Simulation summary

1. AuScO$_{2}$ (space group P4/mmm): r2SCAN+D3(BJ) energy of formation -1.5 eV per atom
2. AuCu3-type ScIn3 (space group Pm-3m): DFT-LDA Poisson's ratio (Hill average) 0.315, longitudinal speed of sound in a polycrystal 3.923 km/s, transverse speed of sound in a polycrystal 2.039 km/s, elastic Debye temperature 245.1 K
3. ReSTe (space group P$\bar{6}$m2): PBE+D3(BJ) lattice constant a 3.311 Å, lattice constant c 12.73 Å, density 9.501 g/cm³, mean distance to the nearest neighbour 2.555 Å
4. wurtzite CdS (space group P63mc): HSE06@PBE computed smallest direct gap 2.044 eV [experimental value: band gap = 2.42 eV (bulk)]
5. MgPtO$_{2}$ (space group R$\bar{3}$m): PET-OMat-S (machine-learned potential) (remark: without LO-TO splitting) top optical phonon 438 cm⁻¹
6. CoAg$_{3}$ (space group Pmm2), +3% uniaxial strain along [100]: PET-OMat-S (machine-learned potential) energy relative to the unstrained cell 4.470 meV/atom, uniaxial stress, positive in tension 2.751 GPa
7. PbZrO3 (space group Amm2), -3% biaxial strain in the (001) plane: DFT (PBE) mean electron mass 0.37 electron masses
8. InGaSe2, sheet, +2.4% biaxial strain in its plane: DFT (PBE) (remark: doubtful) ionization potential 5.8 eV
9. MgZnS2 (space group Cm): DFT (r2SCAN) computed smallest direct gap 3.439 eV
10. ZrSe$_{2}$ (zirconium(IV) selenide) (space group Fm$\bar{3}$m): DFT (PBEsol) (remark: without LO-TO splitting) top optical phonon 160 cm⁻¹
11. Mo3ReS4Se4 (space group #156): DFT-LDA (remark: doubtful: it includes the strain energy of another functional's geometry) energy of formation -0.8 eV per atom
12. Y$_{2}$PCl$_{3}$ (space group P4/mmm): MACE-MPA-0 (machine-learned potential) bulk modulus 54 GPa
13. spinel nickel orthogermanate, spins ferromagnetic: DFT (PBEsol) computed band gap 0.6 eV
14. SnPb5Si2 (space group P3m1): DFT (PBE) density of states within about 0.2 eV of the Fermi level 0.272 states/eV per atom
15. PbBi$_{4}$Te$_{7}$ (space group P$\bar{3}$m1): rev-vdW-DF2 density 7.732 g/cm³, mean distance to the nearest neighbour 3.142 Å, lattice constant a 4.453 Å, lattice constant c 24.22 Å, mean distance from the Pb site to its 6 nearest neighbours 3.234 Å [experimental value: density = 7.89 g/cm³ (kochkarite, calculated from X-ray cell), a = 4.423, c = 23.876 Å (trigonal, XRD)]
16. Cd2Zn3S5 (space group R3m), +3.6% biaxial strain in the (0001) plane, other dimensions held: PET-OMAD-S (machine-learned potential) energy relative to the unstrained cell 24.10 meV/atom, mean in-plane stress, positive in tension 4.676 GPa
17. VTaSe$_{4}$ (space group P$\bar{6}$m2): PBE+D3(BJ) lattice constant a 3.375 Å, lattice constant c 12.08 Å, density 7.634 g/cm³, mean distance to the nearest neighbour 2.541 Å, shortest distance from Se to its first shell of neighbours 2.498 Å, longest distance from Se to its first shell of neighbours 2.584 Å
18. Al$_{2}$Nb (space group P6/mmm), on the lattice of Al2Mo: DFT (PBEsol) mean distance to the nearest neighbour 2.581 Å, mean distance from the Nb site to its 14 nearest neighbours 2.837 Å
19. PbHgPt10Si2 (space group Pmmm), -1% biaxial strain parallel to (100): DFT (PBEsol) volume 16 Å³ per atom
20. Ga5AlP6 (space group Cm): GLLB-SC computed band gap 2.6 eV
21. DyBi$_{2}$O$_{4}$Cl (space group P4/mmm): DFT (PBE) density 8.145 g/cm³, mean distance to the nearest neighbour 2.417 Å, lattice constant a 3.903 Å, lattice constant c 9.100 Å, mean distance from the Dy site to its 8 nearest neighbours 2.400 Å [experimental value: a = 3.855, c = 8.893 Å (diffraction)]
22. Ba2NbZrO6 (space group P4/mmm): DFT (r2SCAN) bulk modulus 173 GPa
23. Sr2TiSnO6 (space group I4/m), +3% uniaxial strain along [110], other dimensions held: DFT (PBE) energy relative to the unstrained cell 8.446 meV/atom, uniaxial stress, positive in tension 6.986 GPa
24. Ga$_{3}$P$_{2}$Sb (space group P3m1): DFT (PBEsol) density 4.779 g/cm³, mean distance to the nearest neighbour 2.396 Å, lattice constant a 4.001 Å, lattice constant c 9.845 Å, mean distance from the Ga site to its 4 nearest neighbours 2.457 Å